DFT results

compound  symmetry  system  theory  remark  result  expt.
Fe2CoNi  Cmcm  -  DFT (LDA)  doubtful: it includes the strain energy of another functional's geometry  formation energy 0.05 eV per atom  -
Eu-Fe-Au compound Eu₁₂Fe₆Au  Im3̄, #204  -  PBE+U  -  net magnetic moment 3.92 μB per atom  -
Al3P2As  I-4m2  -  DFT-PBEsol  -  density 2.837 g/cm³; mean distance to the nearest neighbour 2.389 Å; lattice constant a 3.918 Å; lattice constant c 16.61 Å; mean distance from the Al site to its 4 nearest neighbours 2.399 Å  -
barium zirconium titanium oxide Ba₂ZrTiO₆  Fm3̄m, #225  -1.5% uniaxial strain parallel to [111]  TPSS  -  hole mass (harmonic mean over directions) 1.222 m_e  -
Ca-Hg compound Ca₃Hg₂  P4/mbm, #127  +1.5% equibiaxial strain in (110), other strain components zero  DFT-PBE  -  density of states within about 0.2 eV of the Fermi level 0.809 states/eV per atom; energy relative to the unstrained cell 2.948 meV/atom; mean in-plane stress, positive in tension 0.965 GPa  -
cubic AlN  F4̄3m, #216  +1.6% uniaxial strain parallel to [111]  PW91  -  energy relative to the unstrained cell 3.481 meV/atom; uniaxial stress, positive in tension 6.451 GPa  -
Au6InSn  P4/mmm  -  revPBE  -  density of states within about 0.2 eV of the Fermi level 0.332 states/eV per atom  -
hexagonal close-packed Lu  -  -  DFT (LDA)  -  volume 26.1 Å³ per atom  volume 29.50 Å³/atom (diffraction)
As2 Ga3 In1 Sb2  P3m1, #156  +2.4% biaxial strain parallel to (0001)  DFT-r2SCAN  -  lowest optical phonon at the zone centre (negative if imaginary) 34.10 cm⁻¹  -
α-HgI2  P42/nmc  -  PBE+D3(BJ)  -  lowest optical phonon at the zone centre (negative if imaginary) 14.17 cm⁻¹  -
berlinite AlPO4  P3221  +2.25% shear strain between [0001] and [11-20]  DFT-PBE  -  mean electron effective mass 0.52 electron masses  -
MnWSb2  P-3m1  -  DFT-PBE  -  lattice constant a 4.200 Å; lattice constant c 5.485 Å; density 9.557 g/cm³; mean distance to the nearest neighbour 2.763 Å; shortest distance from Sb to its first shell of neighbours 2.784 Å; longest distance from Sb to its first shell of neighbours 2.787 Å  -